Computed values

| formula | space group | system | functional | result | observed |
|---|---|---|---|---|---|
| Ga6NP5 | C222 | +2.4% biaxial strain in the (001) plane | DFT (PBE) | lattice constant a 5.484 angstrom; cell length b 16.35 angstrom; c 5.240 angstrom; volumetric mass density 4.151 g cm⁻³; average distance from each atom to its closest neighbor 2.258 angstrom; shortest P–neighbor distance in the first coordination shell 2.362 angstrom | - |
| TaW3Si3Ge | Pmm2 | - | DFT (PBEsol) | lattice constant a 2.734 angstrom; cell length b 4.842 angstrom; c 9.050 angstrom; volumetric mass density 12.33 g cm⁻³; average distance from each atom to its closest neighbor 2.609 angstrom; shortest Ta–neighbor distance in the first coordination shell 2.671 angstrom | - |
| ordered ZnIn0.5Al1.5O4 | Cm | -1% uniaxial strain along [100] | DFT (PBE) | lattice constant a 17.09 angstrom; cell length b 3.187 angstrom; c 5.563 angstrom; volumetric mass density 5.012 g cm⁻³; average distance from each atom to its closest neighbor 1.924 angstrom; shortest O–neighbor distance in the first coordination shell 1.832 angstrom | - |
| DyGd2Co7C2 | P63/mmc | - | PBE+U | lattice constant a 5.071 angstrom; c 13.99 angstrom | - |
| NbRu | P4/mmm | at 20 GPa | DFT (PBEsol) | lattice constant a 2.961 angstrom; c 3.288 angstrom; volumetric mass density 11.17 g cm⁻³; average distance from each atom to its closest neighbor 2.662 angstrom; shortest Ru–neighbor distance in the first coordination shell 2.662 angstrom; d_max from Ru to its first coordination shell 3.288 angstrom | NbRu (β' martensite, tetragonal, P4/mmm) at ambient pressure: a = 3.106 Å (intermediate-temperature phase) |
| CuIn3As2Se2 | P-4m2 | - | DFT (PBEsol) | lattice constant a 4.225 angstrom; c 11.70 angstrom; volumetric mass density 5.694 g cm⁻³; average distance from each atom to its closest neighbor 2.542 angstrom; shortest Se–neighbor distance in the first coordination shell 2.417 angstrom; d_max from Se to its first coordination shell 2.638 angstrom | - |
| MnFeIr2O6 | C2/m | - | PBE+U | lattice constant a 10.79 angstrom; cell length b 6.091 angstrom; c 3.873 angstrom; β (conventional cell) 108.7 degrees | - |
| GaAl5Sb3As3 | Pm | +0.5% uniaxial strain along [001] | DFT (PBEsol) | lattice constant a 7.241 angstrom; cell length b 4.185 angstrom; c 10.30 angstrom; volumetric mass density 4.228 g cm⁻³; average distance from each atom to its closest neighbor 2.532 angstrom; shortest Ga–neighbor distance in the first coordination shell 2.508 angstrom | - |
| ordered Ta0.5Nb0.5O2 | P21/c | - | r2SCAN meta-GGA | lattice constant a 5.729 angstrom; cell length b 4.953 angstrom; c 5.727 angstrom; volumetric mass density 7.938 g cm⁻³; average distance from each atom to its closest neighbor 2.003 angstrom; β (conventional cell) 119.6 degrees | - |
| Sr2TiSnO6 | P4/mmm | - | DFT (PBEsol) | lattice constant a 5.619 angstrom; c 3.989 angstrom; volumetric mass density 5.772 g cm⁻³; average distance from each atom to its closest neighbor 2.130 angstrom; shortest Sn–neighbor distance in the first coordination shell 1.995 angstrom; d_max from Sn to its first coordination shell 2.033 angstrom | - |
| α-zinc orthovanadate | - | +0.8% biaxial strain in the (100) plane | r2SCAN meta-GGA | lattice constant a 6.013 angstrom; cell length b 11.66 angstrom; c 8.324 angstrom; volumetric mass density 4.850 g cm⁻³; average distance from each atom to its closest neighbor 1.797 angstrom; shortest O–neighbor distance in the first coordination shell 1.703 angstrom | Zn3V2O8 (Cmce): a = 6.088, b = 11.489, c = 8.28 Å (single crystal, single-crystal X-ray diffraction, on the paper's own axes); unstrained Zn3V2O8 (Cmce): density = 5000 kg/m³ |
| CdHgAsBr | R3m | -3.6% uniaxial strain along [0001] | DFT (PBEsol) | lattice constant a 4.495 angstrom; c 20.69 angstrom; volumetric mass density 6.437 g cm⁻³; average distance from each atom to its closest neighbor 2.619 angstrom; shortest Cd–neighbor distance in the first coordination shell 2.600 angstrom; d_max from Cd to its first coordination shell 2.600 angstrom | - |